- C₄H₃ON (space group P1̄): r²SCAN+rVV10 ΔEf -0.26 eV per atom
- KZn₄SnAs₂ (space group P6̄m2): PBEsol computed band-gap energy 0.00 eV
- ThTc₂ (space group P6₃/mmc): PBEsol atomic volume 18.8 A^3/atom
- W₂Re₄OsSiB₂ (space group P4/mbm): a learned potential, on a structure that the potential relaxed and DFT didn't equilibrium volume V0 from ML force field relaxation only (no DFT relaxation) 12.62 A^3/atom, formation energy from a machine-learning potential on its own relaxed structure without DFT relaxation -0.169 eV per atom, MLIP energy above competing phases (MLIP-relaxed structure, no DFT relaxation) 64 meV per atom
- Ti₃Fe₄Zn (space group Im3̄m): r2SCAN magnetization M 0.52 μ_B/atom
- CdAu₂O₄ (space group I4₁/a), temperature: 300: r2SCAN highest principal lattice thermal conductivity (LTC) at room temperature from an r2SCAN phonon BTE calculation 7.08 W/mK, 300 K lattice thermal conductivity (LTC) in the lowest-κ direction from r2SCAN Boltzmann transport calculations 6.79 W/mK, ratio of largest to smallest principal lattice thermal conductivity at room temperature from the phonon Boltzmann equation at the r²SCAN level 1.04, isotopically pure average lattice thermal conductivity at room temperature (r2SCAN, BTE) 7.03 W/mK, mode-averaged phonon linewidth normalized by frequency at room temperature with the r2SCAN meta-GGA 1.2 %, off-diagonal fraction κOD/κL at room temperature (BTE, r2SCAN) 3 %
- Zn(OH)I (space group Cc): r2SCAN electronic contribution to the dielectric constant 3.35
- Ru₂OsBe (space group P4/mmm): r2SCAN atomic volume 12.2 A^3/atom
- Ge₂SiSe₄ (space group Pc): r2SCAN average electron effective mass 0.86 m_e
- alpha-SrAl₂O₄: HSE06 computed smallest valence-to-conduction band separation at the same k-point 6.04 eV; vs experimental value: band gap = 6.5 eV
- ZrCu2Cd (space group Fm-3m): r2SCAN energy width ΔE of the transparent range above the lowest plasmon resonance 0.40 eV, width of the photon-energy interval showing hyperbolic behaviour 0.00 eV, metric chroma (C*) 6, color coordinate L* 69, color coordinate a* 3, colour coordinate b* -5
- La₃Th (space group I4/mmm): PBEsol mass density 8.31 g/cc, DOS at the Fermi level 1.85 per eV per atom
- MoO₂Br₂ (space group Cc): the Bethe-Salpeter equation (on r²SCAN's bands) exciton singlet–triplet splitting 368.6 meV, BSE-calculated electron–hole binding energy of the lowest-lying spin-singlet exciton 0.512 eV
- La₄Bi₂S₉ (space group Pnma): r²SCAN+rVV10 mass density 5.67 g/cc, energy relative to competing phases 13 meV per atom, E_coh 5.15 eV per atom
- PtInAl (space group P4/mmm): r²SCAN, for the best-conducting or the mean polarisation (remark: above a zero of ε1 at 2.83 eV that is too damped to count) lowest plasmon resonance energy (max-conductivity or avg. polarization) 14.79 eV
- BaEuS₆ (space group P4̄): time-dependent LDA main EELS peak energy (TDDFT) 21.8 eV
- Y₂ScMg₂Ga (space group P4/mmm): r2SCAN (remark: the magnetic order is undecided) magnetization M 0.00 μ_B/atom
- LaZrTaO₆ (space group P321): r2SCAN maximum thickness-mode coupling k_t² for longitudinal bulk acoustic waves 0.3 %, highest longitudinal piezoelectric stress constant 0.36 C/m2, largest transverse piezoelectric stress coefficient e31,f of a film clamped in plane 1.03 C/m2, hydrostatic piezoelectric strain constant 0.0 pC/N
- CeRuSn (space group C2/m): PBEsol with the coupling to phonons linear specific heat coefficient 5.92 mJ/(mol K²)
- CsOCN (space group Ima2): r2SCAN atomic volume 21.3 A^3/atom
- K₂SnAs₂ (space group Ibam): r2SCAN electronic contribution to the dielectric constant 6.07
- CaMg3Hg4 (space group Im-3m): r2SCAN ΔEf -0.29 eV per atom
- cristobalite-type BPO₄ (space group I4̄): HSE06 computed band-gap energy 9.60 eV
- RbGeH₃ (space group R3m): r2SCAN mass density 2.54 g/cc, energy relative to competing phases 24 meV per atom, E_coh 2.50 eV per atom